Computed values

| Crystal | Space group | System | Theory | Remark | Result | experiment |
|---|---|---|---|---|---|---|
| In3AlO6 | R3 | (10-10) biaxial strain, ε = +1% | SevenNet-0 (machine-learned potential) | - | volume per atom 12.1 Å^3/atom | - |
| Sr3InCrO6 | R-3c | - | PBE+U | - | lattice parameter a 9.807 Å; lattice constant c 11.32 Å | - |
| FeCoPtMn | Pmmm | - | BLYP | not the ground state | magnetization M 1.06 μ_B/atom | - |
| Zn4GeSi3Sb8 | P-4 | - | LDA | - | theoretical smallest valence-to-conduction band gap at the same k-point 0.260 eV | - |
| Y2HfTiO7 | Cm | - | MACE-MPA-0 (machine-learned potential) | - | bulk modulus B 114 GPa | - |
| Ge2Sb2Te5 (GST-225) | P1 | ordered P1 structure with 44% unlike-atom pairs | PET-OMAD-S (machine-learned potential) | - | energy per atom referenced to the Cm atomic arrangement -0.149 meV atom⁻¹ | - |
| anti-Ruddlesden-Popper Sr4Sb2O | I4/mmm | - | SevenNet-l3i5+D3(BJ) (machine-learned potential) | - | minimum optical phonon frequency ω_min at the Γ point (imaginary modes negative) -44.38 cm^-1 | - |
| PbTiO3 | Amm2 | on the lattice of PbZrO3 | GGA-PBEsol | - | theoretical band gap 2.46 eV | - |
| NaBaHfBiO6 | F-43m | - | GGA-PBE | doubtful | hole effective mass (harmonic mean over directions) 1.475 m_0 | - |
| GaInN2 | R-3m | (0001) biaxial strain, ε = -2.4% | HSE06@PBE | - | theoretical smallest valence-to-conduction band gap at the same k-point 1.944 eV | In0.5Ga0.5N (alloy, wurtzite, P63mc): band gap 1.75 eV (film, 295 K, optical absorption) |
| Al2NP | R3m | (0001) biaxial strain, ε = -2.4% | LDA | - | volume per atom 14.2 Å^3/atom | - |
| CuMnSb | I-4m2 | +2% uniaxial strain along [110], other dimensions held | GGA-PBE | - | average distance from each atom to its closest neighbor 2.656 Å; min. Sb–1NN distance 2.656 Å; d_max from Sb to its first coordination shell 2.656 Å | - |
| Y2InN3 | P-3m1 | - | r²SCAN | without LO-TO splitting | top zone-centre optical mode 577 cm^-1 | - |
| Ni3Au | Fm-3m | - | PW91 | - | magnetization M 0.39 μ_B/atom | Ni0.75Au0.25 (alloy, Fm-3m): saturation moment per atom 0.32 μB (quenched solid solution, from saturation magnetisation extrapolated to 0 K) |
| MgLi2Sn | Fm-3m | - | PET-OMat-S (machine-learned potential) | - | volume per atom 18.5 Å^3/atom | - |
| Hf3ZrN4 | I4/mmm | - | GGA-PBE | - | lattice parameter a 4.557 Å; lattice constant c 9.107 Å; ρ_calc 11.99 g cm⁻³; average distance from each atom to its closest neighbor 2.264 Å; min. N–1NN distance 2.243 Å; d_max from N to its first coordination shell 2.311 Å | - |
| 1T-tin(IV) selenide | - | - | PET-OMat-S+D3(BJ) (machine-learned potential) | without LO-TO splitting | top zone-centre optical mode 247 cm^-1 | - |
| Fe6SnGe2Si3 | P3m1 | +3.6% uniaxial strain along [0001] | GGA-PBEsol | - | magnetization M 0.59 μ_B/atom | - |
| CoNiCu | I4mm | (100) biaxial strain, ε = -2% | GGA-PBEsol | - | volume per atom 10.4 Å^3/atom | - |
| GdPt2AgZn2 | Imm2 | (001) in-plane biaxial strain of +2.4%, no out-of-plane cell relaxation | GGA-PBE | - | density of states N(E) averaged over approximately E_F ± 0.2 eV 0.441 states/eV per atom; spin polarization ratio near the Fermi energy -13.23 %; maximum atom-resolved spin moment 6.803 μ_B; strain energy E_s 15.33 meV atom⁻¹; average of the two in-plane principal stresses (tension taken as positive) 5.600 GPa | - |
| Sc4Al3N7 | R-3m | ordered R-3m structure with 29% unlike-atom pairs | GGA-PBEsol | - | volume per atom 10.0 Å^3/atom | - |
| NaBiTe2 | P3m1 | - | PW91 | - | theoretical band gap 1.01 eV | - |
| Al2GaP2As | P3m1 | (10-10) biaxial strain, ε = -3% | GGA-PBEsol | - | theoretical band gap 0.78 eV | - |
| Zr3TiN2 | Amm2 | - | GGA-PBE | - | volume per atom 15.2 Å^3/atom | - |
| Sn2WCrS8 | - | 2D slab, ε_biax = +3% in plane | GGA-PBEsol | - | strain energy E_s 10.33 meV atom⁻¹; average in-plane stress (tensile positive) 2.268 N/m | - |
| ScTeCl | - | 2D slab, constrained to the GaTeCl lattice | GGA-PBEsol | - | EA 5.27 eV | - |
| monoclinic tungsten diphosphide | - | (001) biaxial strain, ε = -1.5% | GGA-PBE | - | d_max from P to its first coordination shell 2.768 Å; ε_⊥ (normal to the (001) plane) 1.002 % | - |
| GeZrO4 | Pc | - | GGA-PBEsol | - | electron band mass 0.94 m_0 | - |
| wurtzite lithium fluoride | P6_3mc | - | GW (G0W0@PBE) | - | theoretical smallest valence-to-conduction band gap at the same k-point 12.01 eV | LiF (Fm-3m): band gap 13.7 eV (single crystal, direct) |
| CuCdZn4O6 | Cm | - | SevenNet-l3i5 (machine-learned potential) | - | G_VRH 26.55 GPa; aggregate Young's modulus Y (VRH) 73.98 GPa; Poisson's ratio (Voigt–Reuss–Hill average) 0.393; longitudinal sound velocity v_l (polycrystalline) 5.162 km s⁻¹; v_t (polycrystal) 2.166 km s⁻¹; Debye temperature Θ_D from the average sound velocity 309.8 K | - |
| cubic perovskite lead metastannate | - | - | GGA-PBE | - | volume per atom 14.2 Å^3/atom | PbSnO3 (Fd-3m): volume 15.39 Å³/atom (diffraction) |
| PtS2 (platinum(IV) sulfide) | - | 2D slab, ε_biax = +2.4% in plane | GGA-PBE | - | minimum optical phonon frequency ω_min at the Γ point (imaginary modes negative) 281.3 cm^-1 | - |